Calculated properties

With HSE06 hybrid DFT, we obtain for Bi2Mn2Ca (space group P21/m) (remark: not the ground state) an average DOS within approximately ±0.2 eV of the Fermi level of 0.277 states/eV per atom, a spin polarization near the Fermi level of 47.40 % and a max. atomic spin moment ms of 4.244 μB. When Bi2Mn2Ca (trigonal CaAl2Si2-type, P-3m1) is measured, the ordered moment is 3.85 μB (for Mn, neutron diffraction).
Calculations on a SnPtMg(10-10) slab (space group P-62m) (d_slab = 10.7 Å) with HSE06 hybrid DFT yield an average DOS within approximately ±0.2 eV of the Fermi level of 0.326 states/eV per atom.